Calculations on antiferrodistortive strontium titanate (-1% uniaxial deformation along [100]) with r2SCAN+D3(BJ) yield a mean electronic relative permittivity of 5.645 and a long-wavelength refractive index (mean over directions) of 2.376. Experimentally, unstrained SrTiO3 (Pm-3m) has an electronic permittivity of 6.2 (square of refractive index) and a refractive index of 2.402 (at 600 nm, minimum deviation in a prism).

Calculations on CaPdO3 [R-3, No. 148] with PET-OMat-S (machine-learned potential) yield a lowest optical phonon at the zone centre (negative if imaginary) of 187.8 cm⁻¹, a mean lattice thermal conductivity at 300 K of 9.434 W/(m K), a lattice thermal conductivity across the c axis at 300 K of 10.58 W/(m K), a lattice thermal conductivity along the c axis at 300 K of 7.147 W/(m K) and a mean lattice thermal conductivity at 300 K with a single isotope of each element of 9.539 W/(m K).

Calculations on Ru2Ni [I4/mmm, No. 139] with MACE-MPA-0 (machine-learned potential) yield a lowest optical phonon at the zone centre (negative if imaginary) of 148.6 cm⁻¹.

Calculations on TeS [P1, No. 1] (biaxially strained by -1% in the (001) plane) with PET-OMat-S+D3(BJ) (machine-learned potential) yield an energy relative to the unstrained cell of 0.483 meV/atom and a mean in-plane stress, positive in tension of -0.300 GPa.

With r2SCAN, we obtain for YPd2Ge2 [I4/mmm, No. 139] (+1% uniaxial deformation along [100], cell otherwise fixed) a mean distance to the nearest neighbour of 2.625 Å, a shortest distance from Y to its first shell of neighbours of 3.251 Å and a longest distance from Y to its first shell of neighbours of 3.324 Å.

Calculations on AlRu2B2 [P4/mbm, No. 127] with r2SCAN (remark: doubtful) yield a phonon-limited resistivity at 300 K of 168 μΩ cm.

With GAM, we obtain for In4BiSb2Se [I-42m, No. 121] a density of states within about 0.4 eV of the Fermi level of 0.290 states/eV per atom.

Calculations on 1T-hafnium diselenide (-0.5% uniaxial deformation along [0001]) with rev-vdW-DF2 yield a volume of 25 Å³ per atom.

Calculations on K2NaNbO8 [I-42m, No. 121] with r2SCAN yield a formation energy of -1.5 eV per atom.

With HSE06+BSE, we obtain for BaMgB2O5 [C2, No. 5] a binding energy of the lowest direct exciton of 0.889 eV, an energy of the lowest bright exciton of 5.615 eV and a refractive index at 589 nm with excitons of 1.753.

With SevenNet-0 (machine-learned potential), we obtain for SrMnRuAs2 [F222, No. 22] (remark: not the ground state) a shear modulus (Hill average) of 21.21 GPa, a Young's modulus (Hill average) of 56.80 GPa, a highest zone-centre vibration of the computed cell of 221.4 cm⁻¹, a Poisson's ratio (Hill average) of 0.339, a longitudinal speed of sound in a polycrystal of 3.627 km/s and a transverse speed of sound in a polycrystal of 1.790 km/s.

With PBEsol, we obtain for MnCo4Pd [P2/m] a volume of 12 Å³ per atom.

With r2SCAN, we obtain for RuCo2Ga [Fm-3m, No. 225] a density of states within about 0.2 eV of the Fermi level of 0.262 states/eV per atom, a mean Fermi velocity of 7.462 10⁵ m/s, a spin polarisation near the Fermi level of 37.60 % and a largest spin moment on one atom of 1.702 μB.

Calculations on NaMgP [P4/nmm, No. 129] with PBEsol yield a formation energy of -0.6 eV per atom.

Calculations on MgZnTe2 [Pmc21, No. 26] (biaxially strained by +2.4% in the (100) plane) with OFR2 yield a volume of 31 Å³ per atom.

Calculations on LaCdSi [P63/mmc] with PBEsol yield a formation energy of -0.5 eV per atom.

With PET-MAD-S 1.6+D3(BJ) (machine-learned potential), we obtain for Mg3ZnO4 [R-3m, No. 166] a volume of 9 Å³ per atom.

Calculations on Ga3AlP3Sb [Cm, No. 8] with r2SCAN yield a formation energy of -0.5 eV per atom.

With HSE06, we obtain for V4W [R-3m, No. 166] (at 12 gigapascals) a lowest optical phonon at the zone centre (negative if imaginary) of 185.1 cm⁻¹.

Calculations on seleninyl fluoride (SeOF2) [Pca21, No. 29] (at 4 gigapascals) with evGW@r2SCAN yield a computed smallest direct gap of 6.916 eV.

Calculations on Al2Ga2PAsSb2 [Amm2, No. 38] with r2SCAN yield a density of 4.473 g/cm³, a mean distance to the nearest neighbour of 2.490 Å, a lattice constant a of 4.145 Å, a lattice constant b of 8.287 Å, a lattice constant c of 11.73 Å and a mean distance from Ga to its 4 nearest neighbours of 2.541 Å.

With PET-OMat-S (machine-learned potential), we obtain for PtLiZn [I4mm, No. 107] a lowest optical phonon at the zone centre (negative if imaginary) of 153.6 cm⁻¹.

With PET-OMat-S (machine-learned potential), we obtain for GaAlN2 [I-42d] a volume of 11 Å³ per atom.

With vdW-DF3-opt1, we obtain for K2PtS2 [Cmc21] (at 3 GPa) a computed band gap of 1.3 eV.

Calculations on Ti2SSeTe2 [R3m] (on the lattice of Mo2SSeTe2) with rVV10 yield a mean distance to the nearest neighbour of 2.586 Å and a mean distance from the Ti site to its 6 nearest neighbours of 2.646 Å.

Calculations on MgCdZnSe3 [Cm, No. 8] with r2SCAN yield a highest zone-centre vibration of the computed cell of 308.9 cm⁻¹.

With PET-OMAD-S (machine-learned potential), we obtain for AlInP2 [Cm, No. 8] a longitudinal speed of sound in a polycrystal of 5.668 km/s, a transverse speed of sound in a polycrystal of 3.034 km/s and an elastic Debye temperature of 355.8 K.

With r2SCAN, we obtain for TlAlNAs [R3m, No. 160] a volume of 19 Å³ per atom.

Calculations on Li2BaSe2 [P-3m1, No. 164] (in the unit cell of Li2SrSe2) with DD-PBE0 yield a computed smallest direct gap of 4.021 eV.

With r2SCAN+SOC, we obtain for PdNi2AgSn2 [Cmmm, No. 65] a volume of 18 Å³ per atom.

With PBEsol, we obtain for ZrAuGa2 [P4/mmm, No. 123] (at 1.5 gigapascals) a lowest optical phonon at the zone centre (negative if imaginary) of 70.23 cm⁻¹.

Calculations on BaAs2Sb [C2/m, No. 12] with r2SCAN yield a mean distance from the Sb site to its 3 nearest neighbours of 2.682 Å.